Calculated properties

| Formula | Symmetry | System | measured | Functional | Remark | Calculated bandgap [eV] |
|---|---|---|---|---|---|---|
| ordered MoS₀.₂₅Se₀.₂₅Te₁.₅ | Pm | - | - | GLLB-SC | - | 0.6 |
| AuIn<sub>2</sub>Sn<sub>2</sub> | I4mm | - | - | PBEsol | - | 0.0 |
| WMoS2Se2 | P-6m2 | +3% biaxial strain in the (0001) plane, other dimensions held | WMoS2Se2 (alloy, P63/mmc): optical gap 1.74 eV (nanostructure, UV-Vis absorbance) | PBE+D3(BJ) | doubtful: the gap is so narrow that the bands may be crossed or inverted | 0.1 |
| Cs2AuSbCl6 | P4/mmm | at 3 GPa | - | PBE+D3(BJ) | - | 0.0 |
| α-quartz SiO2 | P3221 | -1% uniaxial strain along [0001] | unstrained SiO2 (quartz, P3121): band gap 9.0 eV (approximate) | HSE06@PBE | - | 7.7 |
| SrTiO<sub>3</sub> | P4mm | - | SrTiO3 (perovskite): band gap 3.2 eV (indirect, approximate) | PBE+SOC | - | 1.8 |
| CdZnSnO<sub>4</sub> | Imma | -4.5% strain along the [100] axis, no transverse cell relaxation | - | HSE06@PBE | - | 2.2 |
| trigonal Cd₄SSeTe₂ | No. 156 | (0001) plane strained biaxially by +1.5% | - | HSE06@PBE | - | 0.9 |
| ScPb<sub>2</sub>NbO<sub>6</sub> | Amm2 | under biaxial strain of -2% in the (001) plane | unstrained ScPb2NbO6 (alloy, Pm-3m): band gap 3.2 eV (optical absorption edge) | WC | - | 2.5 |
| NbMo<sub>2</sub>N<sub>3</sub> | P6<sub>3</sub>/mmc | - | - | PBE | - | 0.0 |
| CdZnSSe | Pmm2 | -1% biaxial strain in the (010) plane | Cd0.5Zn0.5S0.5Se0.5 (wurtzite, P63mc): band gap 2.45 eV (film, 300 K, optical transmission) | PBEsol | - | 0.9 |
| ZrO2 | I41/amd | on the lattice of TiO2 | unstrained ZrO2 (phase not stated): band gap 5.83 eV | GW (G0W0@PBE) | - | 5.6 |
| Nb<sub>3</sub>W<sub>3</sub>C<sub>2</sub>N<sub>4</sub> | Cm | - | - | RPBE | - | 0.0 |
| CdHgS2 | P-4m2 | - | - | HSE06@PBE | - | 1.3 |
| Bi<sub>2</sub>STe<sub>2</sub> | R3m | external pressure of 1.5 GPa | Bi2STe2 (R-3m) at ambient pressure: band gap 0.22 eV (polycrystal, from the Seebeck coefficient against temperature) | HSE06@PBE | - | 0.9 |
| HfTiO4 | I-4m2 | - | HfTiO4 (orthorhombic, Pbcn): optical gap 3.42 eV (film, as deposited, indirect allowed transition, XPS Hf:Ti 0.48:0.52, optical absorption) | LDA | - | 2.2 |
| ZrS<sub>2</sub> | - | 2D slab | - | HSEsol | - | 2.0 |
| Bi<sub>2</sub>S<sub>3</sub> | - | 2D slab, uniaxial strain of +3% parallel to the shortest primitive vector | - | PBE | - | 0.9 |
| Sn2Pb2SSe3 | Pm | at 2 GPa | - | rev-vdW-DF2 | - | 0.5 |
| Ge<sub>3</sub>Sn<sub>3</sub>N<sub>8</sub> | R-3m | - | - | HSE06@PBE | - | 1.6 |
| CdSe | F-43m | fixed CdS cell | unstrained CdSe (zincblende, F-43m): band gap 1.67 eV | GW (G0W0@PBEsol) | - | 1.5 |
| zinc-blende GaAs | F-43m | - | band gap 1.42 eV (300 K, bulk) | B3LYP | - | 1.5 |
| Y2CdSe4 | P-6m2 | at 1.5 GPa | - | HSE06 | - | 1.7 |
| Rb<sub>2</sub>Al<sub>2</sub>SO<sub>3</sub> | R-3m | - | - | PBE | - | 3.1 |
| trigonal Te | P3121 | -1.5% biaxial strain in the (10-10) plane, other dimensions held | unstrained Te (hexagonal, P3121): band gap 0.34 eV | HSE06 | doubtful: the step to a band edge, which was taken from another method's bands, may not hold here | 0.4 |
| hexagonal ZnS | - | - | band gap 3.91 eV (2H, 2 K, gap at Gamma) | GLLB-SC | - | 3.8 |
| PbGeCl<sub>4</sub> | R-3m | - | - | GW (G0W0@PBE) | - | 4.2 |
| KMgYN<sub>2</sub> | P-4m2 | external pressure of 1 GPa | - | HSE06@PBE | - | 2.1 |
| CoAgAl<sub>2</sub> | P4/mmm | FM state | - | LDA | - | 0.0 |
| TiSiN2O | Cc | - | - | HSEsol | - | 3.8 |
| Cs<sub>6</sub>OI<sub>4</sub> | R-3c | - | - | HSE06@PBE | - | 3.2 |
| HfZrGeSnO<sub>8</sub> | I-4 | - | - | mBJ | - | 5.2 |